Pb₂BiTaO₆ (P4/mmm, no. 123), at 6 GPa; GGA-PBE; change in volume: -4.907 %
Hf₄CN₃ (I4/mmm, no. 139); PET-OMAD-S (machine-learned potential); energy relative to the C2/m order with 46% unlike pairs: 0.762 meV/atom
Nb2NPO (P2/m); PET-OMAD-S (machine-learned potential); bulk modulus: 149 GPa
Li₂CdNb₂O₇ (I4/mmm, no. 139), same cell size and shape as Li₂SrNb₂O₇; GGA-PBE (remark: doubtful); hole mass (harmonic mean over directions): 2.267 m_e
LuPdGa2 (Cmmm), on the lattice of LaPdGa2; WC; density of states within about 0.2 eV of the Fermi level: 0.501 states/eV per atom
yuanjiangite (AuSn); GGA-PBEsol; density of states within about 0.2 eV of the Fermi level: 0.334 states/eV per atom; mean Fermi velocity: 11.29 10⁵ m/s
Zr₅CuPb₃ (P6₃/mcm, no. 193), at 1 GPa; EAM (force field) (remark: doubtful: it relaxed to a cell whose proportions differ from the given one's by over 8%; without LO-TO splitting); highest zone-center phonon frequency: 229 cm-1
Cs₂PbF₆ (Fm-3m, no. 225), at 2 GPa; PET-OMAD-S (machine-learned potential); volume: 19.5 Å³/atom
HfTiTaN3 (P3m1); PET-OMat-S (machine-learned potential); volume: 10.7 Å³/atom
In₈P₃As₅ (R3m, no. 160); PET-MAD-S 1.6+D3(BJ) (machine-learned potential); lowest optical phonon at the zone centre (negative if imaginary): 22.75 cm⁻¹
NbV₂Si₆ (C222, no. 21), at 6 GPa; GGA-PBEsol; density of states within about 0.2 eV of the Fermi level: 0.481 states/eV per atom
B1 NdS, [001] axis strained uniaxially by +1.2%; SCAN; volume: 24.0 Å³/atom; vs measured: unstrained NdS (Fm-3m): volume 23.03 Å³/atom (diffraction)